Simulation summary

GFN1-xTB (tight binding) run on 21H-carborundum, biaxial ε_∥ = +1%, (0001) plane finished: average electron effective mass = 0.70 m_e; vs experiment: unstrained SiC (α, wurtzite, P63mc): electron mass 0.6 m_e
EAM (force field) run on TiNi3 (Pmmn, orthorhombic) finished: V/N = 12.3 Å³/atom; vs experiment: TiNi3 (P63/mmc): volume 11.67 Å³/atom (diffraction)